With DFT-PBEsol, we obtain for NiAuSn₆Bi₂ (space group C2, no. 5) an E_form of -0.10 eV atom⁻¹. With SevenNet-l3i5 (machine-learned potential), we obtain for Al₂CoNi (space group P4/mmm, no. 123) a cell volume per atom of 11.9 Å³/atom. With DFT-r2SCAN, we obtain for the (0001) surface plane of quartz-type GeO₂ (15.2 Å thick film) an ionisation energy of 8.73 eV. Calculations on Cd4S3Se (space group P-43m) with PBE+D3 yield a theoretical largest spacing between adjacent energy levels near the Fermi level of 1.088 eV and a theoretical ε(lowest unoccupied) − ε(highest occupied) of 1.088 eV. With PET-MAD-S 1.6 (machine-learned potential), we obtain for vanadium incorporated on the Ta sublattice in HfTa₂C₃ (space group C2/m, no. 12) (1/10 substitution) a substitution energy E_sub of 0.51 eV. With rev-vdW-DF2, we obtain for neutral antisite Pd on the Li sublattice in Li₂PdH₄ (space group I4/mmm, no. 139) (28-atom supercell, elemental reference states) (remark: doubtful: it includes the strain energy of another functional's geometry) a formation enthalpy of 2.35 eV. With DFT-r2SCAN, we obtain for the (010) surface plane of PdNiGeSi (space group Pmn2₁, no. 31) (5.7 Å thick film) a surface energy of 1.41 J/m². With DFT-PBEsol, we obtain for ZrSn₂GeO₈ (space group I4̄, no. 82) a cell volume per atom of 10.9 Å³/atom. With DFT-HSE06, we obtain for a sheet of PdPtTa4S4Se8 (remark: doubtful: the gap is so narrow that the bands may be crossed or inverted) a theoretical energy band gap of 0.03 eV. Calculations on C incorporated on the N sublattice (site 4 of 6) in In₂GaAl₃N₆ (space group P3m1, no. 156) (1/18 substitution) with MACE-MPA-0 (machine-learned potential) yield a substitution energy E_sub of 3.65 eV. With DFT-PBEsol, we obtain for orthorhombic ZnGeN₂ a cell volume per atom of 11.4 Å³/atom. In experiments on it, the volume is 11.40 Å³/atom (diffraction). With PBE+D3(BJ), we obtain for an ultrathin sheet of ordered FeS₀.₅Se₀.₅ (space group P4mm, no. 99) (2 layers thick) (remark: doubtful) a work function of 4.80 eV. Calculations on beta-Cu₂HgI₄ (space group I4̄2m, no. 121) with DFT (LDA) yield an E_form of -0.52 eV atom⁻¹. Calculations on the (11-20) surface of In2GaAl2P5 (space group R3m) (6.0 Å film) with DFT-PBE yield a theoretical minimum direct band gap of 0.609 eV. With LAK, we obtain for PbSn₃O₄ (space group Amm2, no. 38) (remark: doubtful: it includes the strain energy of another functional's geometry) an E_form of -1.47 eV atom⁻¹. With DFT-r2SCAN, we obtain for the (112̄0) surface plane of ordered InP₀.₅Sb₀.₅ (space group R3̄m, no. 166) (6.0 Å thick film) an electronic DOS in a window of about ±0.2 eV centered on the Fermi energy of 0.663 states/eV per atom. Calculations on a sheet of BiSb3Te6 (space group Cm) (3 layers) with PBE+D3 (remark: doubtful) yield a CBM depth below vacuum of 4.34 eV. Calculations on cubic Ti₃Sb with DFT-PBEsol yield an electronic DOS in a window of about ±0.4 eV centered on the Fermi energy of 1.482 states/eV per atom. With DFT-PBE, we obtain for the (112̄0) surface plane of ordered Ta₀.₅Nb₀.₅C (space group P6̄m2, no. 187) (7.4 Å thick film) an electronic DOS in a window of about ±0.2 eV centered on the Fermi energy of 0.518 states/eV per atom. With DFT-r2SCAN, we obtain for Al₂TaNbO₈ (space group Cmmm, no. 65) a cell volume per atom of 10.3 Å³/atom. With WC, we obtain for the (110) surface plane of MoTi (space group Pm3̄m, no. 221) (4.4 Å thick film) (remark: doubtful: it includes the strain energy of another functional's geometry) a surface energy of 2.53 J/m². With PET-OMat-S+D3(BJ) (machine-learned potential), we obtain for BiSbSeTe2 (space group R3m) a polycrystalline shear modulus in the Voigt-Reuss-Hill approximation of 22.04 GPa, a Hill-averaged Young's modulus of 56.62 GPa, a C11 of 82.03 GPa, a C12 of 25.86 GPa, a C13 of 33.02 GPa and a C33 of 52.43 GPa. With rSCAN, we obtain for Se incorporated on the S sublattice in Be₅O₄S (space group R3m, no. 160) (1/4 substitution) a theoretical largest spacing between adjacent energy levels near the Fermi level of 0.759 eV and a theoretical ε(lowest unoccupied) − ε(highest occupied) of 0.759 eV. With DFT (LDA), we obtain for ordered CoGe₀.₂₅Si₀.₇₅ (space group R3, no. 146) an a of 6.216 Å and a unit-cell parameter c of 7.659 Å.